At the LDA level, monoclinic Hf₃Se₄Te₂ (space group C2/m, #12) (remark: doubtful: it includes the strain energy of another functional's geometry) shows a formation energy of -1.10 eV/atom. At the HISS level, Ni2C (space group Pnnm) shows a cell volume per atom of 9.2 Å3/atom. According to LDA, PbSb2S4 (space group R-3m) has a cell volume per atom of 23.5 Å3/atom. At the LDA level, orthorhombic Mo₅Al (space group Cmmm, #65) shows a density of states within about 0.2 eV of the Fermi energy of 0.960 states/eV per atom. According to HSE06, tetragonal Sr₂Mg₂SiGe (space group P4mm, #99) (uniaxially strained by -0.75% along [110]) has an E_strained − E_unstrained of 0.375 meV/atom and a uniaxial stress (tension positive) of -0.624 GPa. At the PBEsol level, cubic TaCr (space group Pm3̄m, #221) shows a density of states within about 0.2 eV of the Fermi energy of 0.954 states/eV per atom, an average electron speed at the Fermi level of 5.004 10⁵ m/s, a G_Hill of 67.12 GPa, a Hill-averaged Young's modulus of 184.1 GPa, an elastic stiffness constant C11 of 390.5 GPa and an elastic stiffness constant C12 of 162.0 GPa. At the r²SCAN level, rhombohedral gadolinium oxide fluoride shows a lowest ω_opt(Γ) (< 0 if imaginary) of 101.0 cm^-1. At the LDA level, rhombohedral In₂Al₃P₄Sb (space group R3m, #160) shows a formation energy of -0.31 eV/atom. According to HSE06, Zn7Se6Te (space group Imm2) has a formation energy of -0.83 eV/atom. According to HISS, hexagonal Zr₂N₂Se (space group P6₃/mmc, #194) (biaxially strained by -0.5% in the (0001) plane) has a calculated minimum direct band gap of 3.006 eV, an E_strained − E_unstrained of 0.859 meV/atom and an average in-plane stress (tensile positive) of -1.845 GPa. According to PBEsol, orthorhombic ZrTaSi₂ (space group Pmc2₁, #26) has an electron-phonon interaction constant lambda of 0.445 and an electronic MFP λe (T = 300 K) of 5.704 nm. At the PBEsol level, Li2Tl2STe2Se (space group C2) (remark: doubtful) shows an average high-frequency dielectric constant of 9.801 and a polarization-averaged long-wavelength refractive index of 3.131. According to r²SCAN, hexagonal BaRuTe (space group P6̄m2, #187) has a formation energy of -0.51 eV/atom. At the PBEsol level, tetragonal ZrMoRu (space group I4mm, #107) shows a density of states within about 0.2 eV of the Fermi energy of 0.965 states/eV per atom, an average electron speed at the Fermi level of 3.424 10⁵ m/s, a G_Hill of 62.38 GPa, a Hill-averaged Young's modulus of 170.4 GPa, an elastic stiffness constant C11 of 275.1 GPa and an elastic stiffness constant C12 of 223.6 GPa. According to r²SCAN, orthorhombic ordered Mg₀.₅Zn₀.₅O (space group Pmmn, #59) (biaxially strained by -1.5% in the (100) plane) has a cell volume per atom of 9.3 Å3/atom. According to r²SCAN, orthorhombic GaAl₄P₂As₃ (space group Imm2, #44) (remark: doubtful) has a CBM effective mass of 0.38 m0. At the PBEsol level, cubic LiScAuTl (space group F4̄3m, #216) shows a formation energy of -0.51 eV/atom. At the PET-OMat-S (machine-learned potential) level, kesterite-type Cu₂ZnGeTe₄ shows a cell volume per atom of 28.0 Å3/atom. Measurements on unstrained GaSe0.5S0.5 (alloy, layered hexagonal, P63/mmc) find a highest zone-centre phonon of 340 cm⁻¹ (Raman spectroscopy). According to rVV10, rhombohedral ordered GaSe₀.₅S₀.₅ (space group R3m, #160) (uniaxially strained by -1% along [11̄00]) (remark: without LO-TO splitting) has a top zone-centre optical mode of 326 cm^-1. According to MACE-MPA-0 (machine-learned potential), tetragonal Zr₃CuZn₂ (space group P4/mmm, #123) has an elastic stiffness constant C44 of 66.77 GPa, a VRH Poisson's ratio of 0.329, a longitudinal sound velocity vl (polycrystalline) of 4.673 km/s, a shear sound speed (polycrystalline) of 2.360 km/s and a Debye temperature from elastic constants of 299.7 K. At the BEEF-vdW level, tetragonal Hf₂Ti₂C₃ (space group I4/mmm, #139) (same cell size and shape as Hf₂Mo₂C₃) shows a density of states within about 0.2 eV of the Fermi energy of 0.452 states/eV per atom. At the WC level, rhombohedral nickel metasilicate (NiSiO₃) (space group R3̄, #148) (uniaxially strained by -2.25% along [0001]) shows a magnetic moment per atom of 0.40 μB per atom. According to GFN1-xTB (tight binding), tetragonal B₃N₂P (space group I4̄m2, #119) (uniaxially strained by +4.5% along [100], zero transverse strain) has an E_strained − E_unstrained of 27.55 meV/atom and a uniaxial stress (tension positive) of 23.82 GPa. At the HSE06 level, tetragonal Mg₄Pd₃In (space group P4/mmm, #123) (same cell size and shape as Mg₄Ag₃In) shows a calculated band-gap energy of 0.00 eV.